We ran GGA-PBEsol on the tin tungsten oxide SnWO$_5$ (space group C2, No. 5) and found that its mean atomic volume is 11.9 Å³ per atom. When beta-trisilicon tetranitride (ε_[0001] = -1.6%, uniaxial) is calculated with GGA-PBEsol, the mean atomic volume is 10.4 Å³ per atom. In the lab, unstrained Si3N4 (P63/m) shows a volume of 10.39 Å³/atom (200 K, diffraction).